crystal	symmetry	case	method	remark	result	measured
RbCaCO3F	P-6m2	(11-20) surface, 5.1 Å film	GAM	-	ionization potential 5.3 eV	-
TiNbMo5	Fmm2	Cr substituting for Mo (site 4 of 5), 5% Cr	HLE17	-	average DOS within approximately ±0.4 eV of the Fermi level 0.952 states/eV per atom	-
Hf3Ge2	No. 127	substitutional cadmium impurity at the hafnium site (CdHf) (4-fold site), sublattice concentration 1/18	DFT-PBEsol	-	average DOS within approximately ±0.4 eV of the Fermi level 0.546 states/eV per atom	-
Cr3HfTi2N6	No. 156	substitutional manganese impurity at the chromium site (MnCr) (site 1 of 3), sublattice concentration 1/12	DFT-r2SCAN	-	average DOS within approximately ±0.4 eV of the Fermi level 0.270 states/eV per atom; DOS spin polarization near EF -6.79 %; total spin magnetic moment of the cell 33.39 μB; largest atomic spin magnetic moment 3.968 μB	-
YMn2Ga4	No. 139	-	DFT-r2SCAN	-	a-axis length 6.637 angstrom; lattice parameter c 5.302 angstrom; theoretical density 6.794 g/cm³; average nearest-neighbour interatomic distance 2.653 angstrom; minimum interatomic distance 2.604 angstrom	-
CdSnGe2O6	No. 15	-	MACE-MPA-0 (machine-learned potential)	-	min. optical phonon freq. at Γ (imag. as negative) 28.90 cm-1	-
VCu5Al2	No. 47	neutral vacancy on the copper sublattice (v(Cu)) (next to 4 Al, 2 Cu and 2 V), vs. pure elements, 32 atoms/cell	DFT (LDA)	doubtful: it includes the strain energy of another functional's geometry	E_f 1.3 eV	-
Pb4GeTe5	No. 166	(11-20) surface, 4.5 Å thick layer	DFT-r2SCAN	-	γ_surf 0.2 J/m²	-
Fe7InN2	No. 225	substitutional silicon impurity at the indium site (SiIn), sublattice concentration 1/4	DFT-r2SCAN	-	average DOS within approximately ±0.4 eV of the Fermi level 0.693 states/eV per atom; DOS spin polarization near EF -71.78 %; largest atomic spin magnetic moment 3.175 μB	-
InSbSe3	No. 62	-	DFT (LDA)	-	calculated minimum direct band gap 1.074 eV	band gap = 0.92 eV (optical measurement)
ordered Cs0.5K0.5ClF	No. 107	neutral antisite potassium on the cesium sublattice (KCs), 30-atom supercell	optB88-vdW	-	calculated largest gap near EF 2.853 eV; calculated HOMO-LUMO gap 2.853 eV	-
ordered Hf0.5Ti4.5Ge3	No. 149	substitutional aluminum impurity at the germanium site (AlGe), sublattice concentration 1/12	r²SCAN+SOC	doubtful: it includes the strain energy of another functional's geometry	substitution energy 1.1 eV	-
Fe2Si3	P-3m1	-	DFT-r2SCAN	-	a-axis length 3.807 angstrom; lattice parameter c 4.633 angstrom	-
NaZnAsO4	No. 82	(1 0 0) surface, 12.8 Å thick layer	DFT (LDA)	doubtful: it includes the strain energy of another functional's geometry	γ_surf 0.8 J/m²	-
ordered ZnS0.5Se0.25Te0.25	No. 25	neutral vacancy on the selenium sublattice (VSe), vs. pure elements, 32 atoms/cell	mBEEF	doubtful: it includes the strain energy of another functional's geometry	E_f 3.4 eV	-
Zr5Ru6Al	No. 71	neutral vacancy on the zirconium sublattice (VZr) (site 1 of 3), vs. pure elements, 24 atoms/cell	DFT (LDA)	doubtful: it includes the strain energy of another functional's geometry	E_f 5.3 eV	-